First-principles data

Formula; Space group; Case; experiment; Functional; Remark; Result
Rb₃CrO₈; I-42m; -; a = 6.982 Å (powder X-ray diffraction); HSE06; -; "lattice parameter a 7.005 Å; lattice parameter c 7.954 Å"
D022 TaPd₃; -; Ag at the Ta position (AgTa), substituted fraction x = 1/9; -; r2SCAN; -; density of states N(E) averaged over approximately E_F ± 0.4 eV 0.431 states/eV per atom
RbCrSe₂; R3m; neutral Cu interstitial defect (Cuᵢ), 28-atom cell, chemical potentials of the pure elements; -; HSE06; doubtful: it includes the strain energy of another functional's geometry; formation enthalpy 1.5 eV
Y2IrPd3Ga4; P-4m2; -; -; PBEsol; -; density of states N(E) averaged over approximately E_F ± 0.4 eV 0.537 states/eV per atom
Ti₅Ge₂Si; Fmmm; neutral antisite Si on the Ge sublattice (SiGe), 32-atom cell, chemical potentials of the pure elements; -; HSE06; doubtful: it includes the strain energy of another functional's geometry; formation enthalpy -0.3 eV
TlSnCl₃; P-1; -; -; rev-vdW-DF2; -; "calculated largest gap near E_F 2.663 eV; calculated occupied-unoccupied gap 2.663 eV"
TiSi2-type RuAl₂; -; Nb at the Ru position (NbRu), substituted fraction x = 1/8; -; r2SCAN; -; substitution energy E_sub 3.0 eV
Ba4GeBr4; C2/m; (110) surface, 13.5 Å film; -; HSE06; -; calculated energy band gap 1.0 eV
Hf2GaN; P63/mmc; (10-10) surface, 11.0 Å film; -; r2SCAN; -; density of states N(E) averaged over approximately E_F ± 0.2 eV 0.442 states/eV per atom
ordered PtSn₀.₅Ge₀.₅Se; P2₁; -; -; HSE06; -; heat of formation -0.7 eV/atom
BaSr₈Ca₄; I4/m; -; -; SevenNet-l3i5 (machine-learned potential); -; heat of formation 0.0 eV/atom
(1 1 0) HfPtCuIn surface; F-43m; film 6.8 angstroms in thickness; -; HSEsol+SOC; -; calculated energy band gap 0.0 eV
V2TiMoO8; Cmm2; N substituting for O (site 3 of 4), 1 in 16; -; r2SCAN; -; "lattice parameter a 6.519 Å; b lattice parameter 6.557 Å; lattice parameter c 5.840 Å; mean dopant-site bond length (CN = 3) 1.917 Å; volumetric strain based on volume per atom 0.410 %"
spinel Mg₂VO₄; -; Cl at the O position (Cl(O)), substituted fraction x = 1/16; -; PBEsol+SOC; -; "density of states N(E) averaged over approximately E_F ± 0.4 eV 0.364 states/eV per atom; net spin magnetic moment per cell 4.999 Bohr magnetons; largest atomic spin magnetic moment 1.623 Bohr magnetons; largest single-atom μ_orb (magnitude) 0.054 Bohr magnetons"
NbMoO₅; P4/nmm; -; -; r2SCAN; -; "D_calc 4.554 g/cc; average distance d_avg from Mo to the 4 nearest atoms 1.795 Å"
(1 1 0) cubic BaF₂ surface; Fm-3m; film 6.5 angstroms in thickness; -; r2SCAN; -; CBM depth below vacuum 0.4 eV